Crystal & Space group & Case & Theory & Remark & Result & measured \\
\hline
intermetallic Ca₃MgAu₃ & Cmcm & - & r²SCAN & - & absorption of a small sphere in water (400 to 700 nm) 35 μm²/μm³; absorption of a small sphere in water (700 to 1350 nm) 4.7 μm²/μm³ & - \\
barium actinium sulfide (Ba₅AcS₆) & C2/m & - & r2SCAN+rVV10 & - & states at the Fermi level per eV per atom of its element (Ba 5d) 0.39; states at the Fermi level per eV per atom of its element (Ac 6d) 0.45; states at the Fermi level per eV per atom of its element (Ac 5f) 0.034; states at the Fermi level per eV per atom of its element (S 3p) 0.021 & - \\
intermetallic Mg₂ZrIr & F4̄3m & Ir-193 Moessbauer spectrometry & r²SCAN & - & isomer shift against Ir metal (Ir) 1.26 mm/s; quadrupole splitting (Ir) 0.00 mm/s & - \\
Ti4Ir3Pd & Pmma & - & r²SCAN & - & states at the Fermi level 0.83 per eV per atom & - \\
TaFeNiAl & F-43m & - & r²SCAN & - & volume 13.2 Å³/atom & - \\
intermetallic RbAu₂Pb₂ & C2/m & - & r²SCAN & - & electrons per atom (filled shells, Pb 6p) 2.6; band centre from the Fermi level (filled shells, Pb 6p) -2.52 eV & - \\
intermetallic BaMg₅In₇ & Imm2 & - & r²SCAN & - & volume 25.4 Å³/atom & - \\
F18 Sb3 Tl1 & P3̄ & - & r2SCAN+rVV10 & - & volume 14.4 Å³/atom & volume = 14.98 Å³/atom (200 K, diffraction) \\
intermetallic Sc₅Ir₆Zn & Immm & - & r²SCAN & metallic, and in good metals electrons carry most of the heat & bulk over shear modulus 2.22; longitudinal sound speed 4.86 km/s; transverse sound speed 2.57 km/s; mean sound speed 2.88 km/s; Debye temperature 340 K; minimum lattice thermal conductivity 0.88 W/(m K) & - \\
BiTeO4 & C2/c & - & r²SCAN & - & permittivity at 633 nm (ε1) 4.2; permittivity at 633 nm (ε2) 0.69 & - \\
barium palladium sulfide (Ba₆PdS₅) & C2/m & - & r2SCAN+rVV10 & - & electron density of states mass 3.2 m_e; effective density of conduction states at 300 K 1.4e+20 per cm³; distance to the next conduction band 0.17 eV; hole mass 2.1 m_e; hole density of states mass 5.5 m_e; effective density of valence states at 300 K 3.2e+20 per cm³ & - \\
tantalum vanadium phosphide (TaVP₄) & Cm & - & r²SCAN & - & computed band gap 0.00 eV & - \\